L10 AuCu
functional: r2SCAN
cell parameter a: 2.837 Å
c-axis lattice parameter: 3.608 Å
ρ: 14.90 g/cm3
mean nearest-neighbour (NN) spacing: 2.698 Å
shortest Au–neighbor distance in the first coordination shell: 2.698 Å
longest Au bond length in the first coordination shell: 2.837 Å
expt.: a = 2.8, c = 3.67 Å (diffraction); AuCu (tetra-auricupride, P4/mmm): density = 15.03 g/cm³

TaNiGa (F4̄3m, #216), ε_biax = +1% in the (001) plane
functional: HSE06
calculated bandgap: 0.4 eV

ZrIrCoAl (F-43m), +2.4% biaxial strain in the (001) plane, other dimensions held
functional: PBEsol+SOC
mean density of states in a window of roughly ±0.2 eV centred on E_F: 0.361 states/eV per atom
maximum site-projected spin moment: 1.000 Bohr magnetons
maximum absolute local orbital moment: 0.022 Bohr magnetons

Ga3AlP2Sb2 (Cmm2)
functional: PBEsol
v_t (polycrystal): 2.857 km/s
Debye temperature from elastic wave velocities: 326.9 K

Bi2OTe2 (Cmc21)
functional: mBEEF
calculated lowest direct band-gap energy E_dir: 1.054 eV

ScSnN (P6̄m2, #187)
functional: PET-OMat-S (machine-learned potential)
V/N: 18 Å^3/atom

Ga₂At₃ (I4₁/amd, #141), ε_biax = -0.75% in the (110) plane
functional: r2SCAN
perpendicular strain ε_⊥ along the (110) normal: 0.714 %

Li₂SiSSe₂ (Cmc2₁, #36)
functional: r2SCAN
lowest Γ-point phonon frequency excluding acoustic modes (imaginary reported as negative): 61.96 cm⁻¹

Sc₂ZrGa (Pmmm, #47)
functional: PBEsol
ρ: 5.156 g/cm3
mean nearest-neighbour (NN) spacing: 2.983 Å
cell parameter a: 3.139 Å
cell parameter along the b axis: 4.014 Å
c-axis lattice parameter: 6.412 Å
⟨d⟩ from the Ga site to its 12 NNs: 3.027 Å

Ti₃NbCu₂ (P4/mmm, #123), at the lattice parameters of Ti₃NbPd₂
functional: HSE06
net magnetization: 0.5 μ_B/atom

TiNbSi₂As₂ (P4mm, #99)
functional: r2SCAN+SOC
E_f: -0.7 eV/atom

oxygen difluoride (I4₁/amd, #141)
functional: rVV10
lowest Γ-point phonon frequency excluding acoustic modes (imaginary reported as negative): 20.39 cm⁻¹

In7N3As3Sb (Imm2), -2.4% uniaxial strain along [001], other dimensions held
functional: PBEsol
mean density of states in a window of roughly ±0.4 eV centred on E_F: 0.154 states/eV per atom
ΔE vs. the undeformed cell: 3.607 meV atom⁻¹
longitudinal stress in uniaxial tension (+) or compression (−): -2.143 GPa

Ti₅Co (P4/mmm, #123)
functional: AM05
net magnetization: 0.0 μ_B/atom

MgLaCuP₂ (P3m1, #156), ε_biax = -2.4% in the (112̄0) plane
functional: HSE06
calculated bandgap: 1.1 eV

CsRbOsO₂F₄ (Cm, #8), (001)-plane biaxial strain: +3%, cell clamped out of plane
functional: r2SCAN
static dielectric constant: 11